First-principles data

According to DFT (r2SCAN), Ti₂CS (R3m) (remark: doubtful: the average over energy may be far from the value at the Fermi level itself, and can even change the other way) has a density of states within about 0.2 eV of the Fermi level of 0.167 states/eV per atom. At the DFT-LDA level, In₃SbSe₂ (I4/mmm) (under uniaxial strain of +0.8% in the [110] direction) shows a volume of 25 Å³/atom. At the DFT (r2SCAN) level, CdAgCuGeTe₄ (I4̄) shows a volume of 30 Å³/atom. At the DFT (r2SCAN) level, ZrO₂ (Pnma) shows a volume of 12 Å³/atom. Experimentally, ZrO2 (P21/c) has a volume of 11.73 Å³/atom (298 K, diffraction). At the DFT (r2SCAN) level, Mg3Hg2ZnTe6 (P3m1) (remark: without LO-TO splitting) shows a highest zone-center phonon frequency of 280 cm-1. At the PET-MAD-S 1.6 (machine-learned potential) level, Pb₄SSe₂Te (P4/mmm) (under biaxial strain of +0.5% in the (001) plane) shows an energy relative to the unstrained cell of 0.556 meV/atom and a mean in-plane stress, positive in tension of 0.579 GPa. At the PET-MAD-S 1.6 (machine-learned potential) level, Zn₄STe₃ (I4̄2m) shows a formation energy of -0.7 eV/atom. At the PET-OMat-S (machine-learned potential) level, NaAsS₂ (Pm) (remark: without LO-TO splitting) shows a highest zone-center phonon frequency of 408 cm-1. According to DFT (PBEsol), ZnLaSi (I4̄m2) has a phonon-limited resistivity at 300 K of 64 μΩ cm. At the PET-OMat-S (machine-learned potential) level, CrSi₂ (Fddd) shows a shear modulus (Hill average) of 120.0 GPa, a Young's modulus (Hill average) of 298.8 GPa, a Poisson's ratio (Hill average) of 0.245, a longitudinal speed of sound in a polycrystal of 8.402 km/s, a transverse speed of sound in a polycrystal of 4.881 km/s and an elastic Debye temperature of 706.5 K. When CrSi2 (P6222) is measured, the shear modulus is 153.3 GPa (single crystal), the Young's modulus is 354.6 GPa, the Poisson's ratio is 0.18 and the Debye temperature is 793 K (single crystal, from elastic constants, from the single-crystal elastic constants of Nakamura). According to r²SCAN+D3(BJ)-ATM, CuPdRhSc (Pmmm) has a density of states within about 0.2 eV of the Fermi level of 0.487 states/eV per atom and a mean Fermi velocity of 4.636 10⁵ m/s. According to DFT (r2SCAN), PdLa₂Mg₂ (I4/mmm) (under biaxial strain of +1.5% in the (001) plane) has an energy relative to the unstrained cell of 2.274 meV/atom and a mean in-plane stress, positive in tension of 0.885 GPa. At the hybrid DFT (HSE06) level, Heusler AlCu₂Ti (under biaxial strain of -1.6% in the (001) plane) shows a lowest optical phonon at the zone centre (negative if imaginary) of 149.0 cm⁻¹. At the MACE-MPA-0 (machine-learned potential) level, AlZnRh₂ (P4/mmm) shows a bulk modulus of 173 GPa. According to HSE12s+SOC, Sc₃Sb₂Se (P3̄m1) (remark: doubtful: the k-mesh, or the interpolation on it, may be too coarse) has a density of states within about 0.2 eV of the Fermi level of 0.295 states/eV per atom. At the HSE03 level, Ni₂B (I4/mcm) (under biaxial strain of +1% in the (001) plane) shows a density of states within about 0.2 eV of the Fermi level of 0.429 states/eV per atom, an energy relative to the unstrained cell of 2.650 meV/atom and a mean in-plane stress, positive in tension of 4.557 GPa.